{"compound": "TiSi2O6", "space_group": "C2/c", "method": "DFT (r2SCAN)", "calculated least direct gap [eV]": 3.91}
{"compound": "KGdThTe6", "space_group": "Imm2", "method": "hybrid DFT (HSE06)", "calculated least direct gap [eV]": 0.61}
{"compound": "Sc2OSe2", "space_group": "C2/m", "method": "DFT (r2SCAN)", "calculated least direct gap [eV]": 1.83}
{"compound": "La5Os2O12", "space_group": "C2/m", "method": "DFT (r2SCAN)", "calculated least direct gap [eV]": 0.41}
{"compound": "MgO2", "space_group": "Pa-3", "method": "DFT (r2SCAN)", "calculated least direct gap [eV]": 4.82, "measured": "MgO2 (Pa-3): optical gap = 4.41 eV (nanostructure, UV-Vis absorption)"}
{"compound": "CaGa4O7", "space_group": "C2/c", "method": "hybrid DFT (HSE06)", "calculated least direct gap [eV]": 4.48, "calculated band gap with spin-orbit coupling [eV]": 4.48}
{"compound": "K2HfO3", "space_group": "Pnma", "method": "hybrid DFT (HSE06)", "calculated least direct gap [eV]": 5.20}
{"compound": "Zn4Se3S", "space_group": "R3m", "method": "hybrid DFT (HSE06)", "calculated least direct gap [eV]": 2.48, "calculated band gap with spin-orbit coupling [eV]": 2.34}
{"compound": "ScAlO3 perovskite", "space_group": "Pnma", "method": "r²SCAN0", "calculated least direct gap [eV]": 7.97, "density [g/cm³]": 4.37, "energy above competing phases [meV/atom]": 15, "measured": "density = 4.28 g/cm³ (perovskite)"}
{"compound": "BaPuO3", "space_group": "Pm-3m", "method": "DFT (r2SCAN)", "calculated least direct gap [eV]": 1.12}
{"compound": "CdTeI", "space_group": "C2/m", "method": "hybrid DFT (HSE06)", "calculated least direct gap [eV]": 2.07, "calculated band gap with spin-orbit coupling [eV]": 1.73}
{"compound": "HfSnO4", "space_group": "P2/c", "method": "hybrid DFT (HSE06)", "calculated least direct gap [eV]": 5.25, "calculated band gap with spin-orbit coupling [eV]": 5.21}
{"compound": "BaCa2O3", "space_group": "P-3m1", "method": "DFT (r2SCAN)", "calculated least direct gap [eV]": 3.09}
{"compound": "Cd4OS3", "space_group": "P-43m", "method": "DFT (r2SCAN)", "calculated least direct gap [eV]": 0.78}
{"compound": "GdZnSbO", "space_group": "P4/nmm", "method": "hybrid DFT (HSE06)", "calculated least direct gap [eV]": 1.05, "calculated band gap with spin-orbit coupling [eV]": 0.78}
{"compound": "La2CrO6", "space_group": "C2/c", "method": "hybrid DFT (HSE06)", "calculated least direct gap [eV]": 3.24, "measured": "band gap = 2.39 eV (powder, diffuse reflectance absorption edge)"}
{"compound": "Ba2CaP2", "space_group": "P2_1/c", "method": "hybrid DFT (HSE06)", "calculated least direct gap [eV]": 2.18, "calculated band gap with spin-orbit coupling [eV]": 2.18}
{"compound": "MgZr4O9", "space_group": "C2/m", "method": "hybrid DFT (HSE06)", "calculated least direct gap [eV]": 5.37, "calculated band gap with spin-orbit coupling [eV]": 5.31}
{"compound": "BaAs2P", "space_group": "C2/m", "method": "hybrid DFT (HSE06)", "calculated least direct gap [eV]": 0.46, "calculated band gap with spin-orbit coupling [eV]": 0.34}
{"compound": "ZnGa2O4 spinel", "method": "hybrid DFT (HSE06)", "calculated least direct gap [eV]": 4.61}
{"compound": "La2O2Se", "space_group": "P-3m1", "method": "hybrid DFT (HSE06)", "calculated least direct gap [eV]": 3.65, "calculated band gap with spin-orbit coupling [eV]": 3.26}
{"compound": "Sr5Ga6O14", "space_group": "P2_1/c", "method": "hybrid DFT (HSE06)", "calculated least direct gap [eV]": 4.76, "calculated band gap with spin-orbit coupling [eV]": 4.76}
{"compound": "Bi4Ta2O11", "space_group": "P-1", "method": "DFT (r2SCAN)", "calculated least direct gap [eV]": 3.31}
{"compound": "SrZnO2", "space_group": "Pnma", "method": "hybrid DFT (HSE06)", "calculated least direct gap [eV]": 3.85, "calculated band gap with spin-orbit coupling [eV]": 3.85, "measured": "SrZnO2 (Pnma): band gap = 3.95 eV (nanostructure, optical absorption edge)"}